formula  space group  case  measured  theory  remark  result
Ca5As8  C2/m  -  -  LAK  -  calculated band gap 1.08 eV
CaSiN2 (calcium silicon nitride)  I-42d, No. 122  -  CaSiN2 (Pbca): volume 12.11 Å³/atom (150 K, diffraction)  WC  -  volume 12.0 Å³ per atom
MgGa2Se3Te  P1  +1.5% uniaxial strain along [010]  -  r2SCAN  -  energy relative to the unstrained cell 0.653 meV/atom; uniaxial stress, positive in tension 0.515 GPa
Cd4Hg2Se2TeS3  C2  at 6 GPa  -  Stillinger-Weber (force field)  -  volume 24.9 Å³ per atom
InPO4 (indium orthophosphate)  I-4, No. 82  -  InPO4 (Cmcm): bulk modulus 97 GPa (powder, synchrotron XRD in a diamond anvil cell)  SG4  -  bulk modulus 17 GPa
Pt4Au  I4/m, No. 87  -  -  MACE-MPA-0 (machine-learned potential)  -  lowest optical phonon at the zone centre (negative if imaginary) 82.44 cm⁻¹
NaTi2BiO6  R3  -  -  SevenNet-0 (machine-learned potential)  -  volume 12.2 Å³ per atom
VPt  P4/mmm, No. 123  -  -  r2SCAN+SOC  -  energy relative to the Pmma structure -15.50 meV/atom
Ga3PAs2  Pmm2, No. 25  -  -  SCAN0  -  calculated smallest direct gap 2.487 eV
Au2AgSb2Sn  P-4m2, No. 115  -  -  HSE06  -  density of states within about 0.2 eV of the Fermi level 0.270 states/eV per atom
NiSnGe  F-43m  -  -  optPBE-vdW  doubtful  density of states within about 0.4 eV of the Fermi level 0.423 states/eV per atom
Cu2CdI4  I-42m  -  -  r2SCAN  without LO-TO splitting  top optical phonon 143 cm⁻¹
ScGe2GaSe5  P3m1, No. 156  -  -  rev-vdW-DF2  -  calculated band gap 0.00 eV
Al5As2Bi3  R3m, No. 160  -  -  HSE06  -  calculated band gap 0.32 eV
MnCd3O4  Pmmm  -  -  HSE12s  doubtful  calculated band gap 0.98 eV
Mg2Zn4Se3Te3  P3m1, No. 156  -  -  PBEsol  -  elastic Debye temperature 224.8 K
Sc3Pd2Au  P4/mmm, No. 123  on the lattice of Sc3Pd2Ni  -  r2SCAN+rVV10  -  density of states within about 0.2 eV of the Fermi level 0.633 states/eV per atom
Cu2O (red copper oxide)  Pn-3m, No. 224  +1% biaxial strain in the (110) plane  unstrained Cu2O (Pn-3m): band gap 2.1 eV (direct)  PBEsol+U  -  calculated band gap 0.78 eV
Mg2LaAgF8  I4/mmm, No. 139  -  -  r2SCAN  -  density 4.885 g/cm³; mean distance to the nearest neighbour 2.244 Å; lattice constant a 5.208 Å; lattice constant c 11.21 Å; mean distance from the Mg site to its 8 nearest neighbours 2.206 Å
NiFeSe2  P-4m2  -  -  LDA  not the ground state  density of states within about 0.2 eV of the Fermi level 0.925 states/eV per atom; mean Fermi velocity 2.319 10⁵ m/s; spin polarisation near the Fermi level 52.22 %; largest spin moment on one atom 1.527 μB
Ti5TaN6  P-3m1, No. 164  -  -  PBEsol  -  volume 9.5 Å³ per atom
ScCu2In  Fm-3m, No. 225  on the lattice of GdCu2In  -  r2SCAN+SOC  -  density of states within about 0.2 eV of the Fermi level 0.380 states/eV per atom
Sc3PdAg2  P4/mmm, No. 123  -  -  r2SCAN+D3(BJ)-ATM  -  energy of formation -0.50 eV per atom
MgCd2SeSTe  Cm, No. 8  -  -  r2SCAN  -  lowest optical phonon at the zone centre (negative if imaginary) 46.56 cm⁻¹